Calculated properties

Within r2SCAN+rVV10, Mg2HgZnSe4 [I-42m] is found to have a ρ of 5.09 g/cm3, an energy relative to competing phases of 29 meV per atom and an E_coh of 3.09 eV atom⁻¹.
Within r²SCAN, monoclinic CeGe2S8Sc8 [P2/m, #10] is found to have a formation energy per atom of -1.93 eV atom⁻¹.
MgF2 [P2/m] was studied in r2SCAN+rVV10, where its ρ equals 3.09 g/cm3, its energy relative to competing phases equals 106 meV per atom and its E_coh equals 4.96 eV atom⁻¹. In experiments on MgF2 (P42/mnm), the density is 3.18 g/cm³ (Irtran-1) and the cohesive energy is 5.08 eV per atom.
Within r2SCANh, Tl4Sr8PdNb11O39F [P4] is found to have a magnetic moment of 0.00 μB per atom.
trigonal LiPtSb2 [P-3m1, #164] was studied in r²SCAN, where its volume equals 21.5 A^3/atom.
Within r²SCAN, monoclinic O2SbTl [C2/c, #15] is found to have a bulk modulus of 20 GPa.
tetragonal B3Cu2LiS6 [I-42d, #122] was studied in r2SCAN+rVV10, where its formation energy per atom equals -0.61 eV atom⁻¹.
Within r²SCAN, tetragonal Hf8Si15Ti25 [I422, #97] is found to have a volume of 16.4 A^3/atom.
Within r2SCAN+rVV10, Ag3F4 [R-3m] is found to have a formation energy per atom of -1.22 eV atom⁻¹.
The (010) surface of Hg(NO3)2 [Ccce] was studied in r2SCAN+D4, where its ionization potential equals 8.65 eV.
Within r²SCAN, monoclinic CTe3Zr5 [P21/m, #11] (non-spin-polarized) is found to have a volume of 23.4 A^3/atom.
Within r²SCAN, a (201)-oriented surface of orthorhombic lanthanum fluoride (LaF3) [Pnma, #62] is found to have an E_surf of 0.72 J m⁻².
Within r²SCAN, orthorhombic praseodymium aluminate (PrAlO3) [Imma, #74] is found to have a volume of 10.8 A^3/atom. In experiments on PrAlO3 (R-3c), the volume is 10.78 Å³/atom (diffraction).
tetragonal Bi5Cu5O10Pb4Se5Sr [P4/n, #85] was studied in r2SCAN+rVV10, where its magnetic moment equals 0.00 μB per atom.
Within r²SCAN, trigonal As2Ca4Cs2Si(0001) [P-3m1, #164] is found to have an ionization potential of 0.93 eV.
Within LDA, orthorhombic Ir2Ta [Pnma, #62] is found to have a G of 165 GPa and a tensile modulus of 427 GPa.
Within r2SCAN with the RPA's correction, tetragonal Pt5Sn2 [P4/mmm, #123] is found to have a RPA-corrected mean E_vac for a set of vacancies of 0.97 eV.
Within the study of doping limits (r2SCAN+rVV10, against HSE06's band edges), orthorhombic thallium(I) chloride (TlCl) [Pnma, #62] is found to have a p-type doping limit above the VBM of -0.02 eV and an n-type doping limit below the CBM of 0.46 eV.
Within r²SCAN, monoclinic GaO4Os [C2/m, #12] is found to have a volume of 10.4 A^3/atom.
The (10-14) surface of Li2Ni2Ga2Si [R-3m] (no spin) was studied in GGA-PBEsol, where its electron work function equals 3.57 eV.
Within r²SCAN, orthorhombic thallium(I) oxide (Tl2O) [Immm, #71] is found to have a formation energy per atom of -0.50 eV atom⁻¹. Experiment gives Tl2O (R-3m) a formation enthalpy of -42 kcal/mol (298 K).
Within r²SCAN, La2O2(O2) [P3121] is found to have a bulk modulus of 129 GPa.
Within r²SCAN, trigonal CuIrLiZn3(01-11) [P3m1, #156] is found to have an E_surf of 1.32 J m⁻².
YCoGe [P4/nmm] was studied in r²SCAN, where its ρ equals 6.56 g/cm3, its energy relative to competing phases equals 7 meV per atom, its E_coh equals 4.89 eV atom⁻¹ and its Fermi-level density of states equals 0.32 per eV per atom.
Within r²SCAN, BeCo2O4 [Pnma] (no spin) is found to have a ρ of 5.61 g/cm3 and an E_coh of 5.32 eV atom⁻¹.
triclinic B8Hf3O20Ti [P1, #1] was studied in r²SCAN, where its magnetic moment equals 0.00 μB per atom.
Within r2SCAN+rVV10, NaAgNi2V2O8 [P21/m] is found to have a bulk modulus of 119 GPa.
The (11-20) surface of In4Se3S [P63mc] was studied in RPBE, where its E_ads(C) from RPBE equals 4.41 eV.
Within r2SCAN+rVV10, rhombohedral CdHgK4Te2 [R-3m, #166] is found to have a volume of 34.8 A^3/atom.
Within r²SCAN, Ta2NbB6 [R-3m] is found to have a formation energy per atom of -0.73 eV atom⁻¹.
SeO2 [P212121] was studied in r2SCAN+rVV10, where its volume equals 14.3 A^3/atom. In experiments on SeO2 (P42/mbc), the volume is 14.65 Å³/atom (173 K, diffraction).
Within HSE, SnTe3O8 [Ia-3] is found to have a calculated Eg of 4.65 eV.